Calculated properties

| Crystal | Symmetry | System | Theory | Remark | Result | experimental value |
|---|---|---|---|---|---|---|
| rhombohedral Ti$_{3}$La$_{4}$O$_{12}$ | #148 | +2.25% biaxial strain in the (0001) plane | GGA-PBEsol | without LO-TO splitting | top zone-centre optical mode 710 cm⁻¹ | - |
| HfNi2Si2 | I4/mmm | - | r2SCAN+rVV10 | - | volume 13 Å^3/atom | - |
| orthorhombic Ga$_{2}$KF$_{7}$ | #65 | - | MS-PBEl | - | conduction-band effective mass 0.47 mₑ | - |
| orthorhombic IrV | - | +1.2% uniaxial strain along [010] | r2SCAN meta-GGA | - | wavenumber of the lowest-lying optical phonon at the Brillouin zone centre (negative if imaginary) 119.6 cm⁻¹ | - |
| monoclinic Ga$_{3}$AlS$_{4}$Te$_{2}$ | #8 | - | PET-OMAD-S (machine-learned potential) | - | formation energy -0.6 eV/atom | - |
| tetragonal Ga$_{5}$RhSc | #123 | - | HSE06 hybrid DFT | - | calculated energy gap 0.0 eV | - |
| monoclinic Ga$_{2}$Na$_{2}$OSe$_{3}$ | #5 | - | mTASK | - | direction-averaged hole mass m$_{h}$ (harmonic mean) 1.374 mₑ | - |
| triclinic GaCsBr$_{3}$ | #2 | - | DD-RSH-CAM | - | calculated energy gap 5.7 eV | - |
| monoclinic ordered Ga$_{0.4}$Sc$_{0.6}$N | #12 | - | HSE06 hybrid DFT | without LO-TO splitting | top zone-centre optical mode 701 cm⁻¹ | - |
| cubic MgMn$_{4}$Nb | #216 | - | DFT-LDA | - | density of states within about 0.2 eV of the Fermi energy 1.444 states/eV per atom; largest single-site spin moment (m$_{max}$) 0.000 μB; spin polarization near E$_{F}$ -4.36 % | - |
| orthorhombic Tl$_{2}$BaS$_{2}$Se$_{2}$ | #66 | - | GGA-PBEsol | - | bulk elastic modulus 29 GPa | - |
| triclinic InAlTeS$_{5}$ | #1 | on the lattice of InGaTeS5 | DD-RSH-CAM+SOC | - | calculated direct gap E$_{g}$,dir 3.186 eV | - |
| tetragonal CdCsAs | #129 | - | SevenNet-0 (machine-learned potential) | - | volume 34 Å^3/atom | - |
| orthorhombic Be$_{4}$Ra$_{2}$As$_{3}$P | #38 | - | r2SCAN meta-GGA | - | conduction-band effective mass 0.46 mₑ | - |
| orthorhombic La$_{4}$Se$_{3}$O$_{4}$ | #38 | -2.4% biaxial strain in the (010) plane, other dimensions held | GGA-PBEsol | - | E(ε) − E(0) 14.42 meV/atom; average in-plane stress (tensile positive) -4.985 GPa | - |
| tetragonal PdRhAs | #129 | - | PET-MAD-S 1.6 (machine-learned potential) | without LO-TO splitting | top zone-centre optical mode 293 cm⁻¹ | - |
| TaVIr6Al4 | I4/mmm | +1.2% uniaxial strain along [001] | GGA-PBEsol | without LO-TO splitting | top zone-centre optical mode 394 cm⁻¹ | - |
| orthorhombic SnSr$_{3}$S$_{4}$ | #25 | at 6 GPa | r2SCAN meta-GGA | - | volume 25 Å^3/atom | - |
| NbCoGa2 | P4/mmm | -1% uniaxial strain along [100] | MACE-MPA-0 (machine-learned potential) | without LO-TO splitting | top zone-centre optical mode 229 cm⁻¹ | - |
| tetragonal In$_{4}$P$_{2}$BiSb | #115 | - | PET-OMAD-S (machine-learned potential) | - | bulk elastic modulus 48 GPa | - |
| rhombohedral Al$_{2}$Ga$_{2}$ScN$_{5}$ | #160 | - | HSE06 hybrid DFT | without LO-TO splitting | top zone-centre optical mode 816 cm⁻¹ | - |
| tetragonal Sc$_{2}$Ba$_{2}$O$_{5}$ | #123 | - | TM | - | formation energy -3.2 eV/atom | - |
| orthorhombic B$_{3}$PAsSb | #44 | - | vdW-DF | - | polycrystalline P-wave velocity 7.387 km s⁻¹; S-wave velocity of the polycrystalline material 4.800 km s⁻¹; Debye temperature (elastic) 631.1 K | - |
| CdI2-type tin diselenide | - | - | r2SCAN+D3(BJ) | - | wavenumber of the lowest-lying optical phonon at the Brillouin zone centre (negative if imaginary) 122.7 cm⁻¹; κ$_{L}$ perpendicular to c at 300 K 9.762 W/m-K | thermal conductivity 6.9 W/(m K) (single crystal, in the basal plane, 300 K, laser flash) |
| open-framework Si (Si24) | Cmcm | -0.5% biaxial strain in the (010) plane | GFN1-xTB (tight binding) | - | wavenumber of the lowest-lying optical phonon at the Brillouin zone centre (negative if imaginary) 44.95 cm⁻¹ | - |
| trigonal WPbSrO$_{6}$ | #149 | - | HSE06 hybrid DFT | - | calculated energy gap 2.8 eV | - |
| NaScSe2 | R-3m | - | mBEEF | - | formation energy -1.8 eV/atom | - |
| TiTaCo2Si2 | Amm2 | -1.2% biaxial strain in the (010) plane | rev-vdW-DF2 | - | volume 13 Å^3/atom | - |
| orthorhombic IrCoRu$_{2}$Mo$_{2}$Si$_{6}$ | #42 | - | r2SCAN meta-GGA | - | formation energy -0.3 eV/atom | - |
| orthorhombic Hg$_{2}$ZnAu$_{6}$Pt$_{3}$ | #35 | - | GGA-PBEsol | - | polycrystalline P-wave velocity 3.333 km s⁻¹; S-wave velocity of the polycrystalline material 1.291 km s⁻¹; Debye temperature (elastic) 170.4 K | - |
| hexagonal Ga$_{3}$Rh$_{2}$RuSc$_{3}$ | #189 | - | GGA-PBEsol | - | density of states within about 0.2 eV of the Fermi energy 0.743 states/eV per atom | - |
| orthorhombic Ga$_{3}$AlBa$_{4}$O$_{10}$ | #42 | - | TASK | - | calculated direct gap E$_{g}$,dir 2.277 eV | - |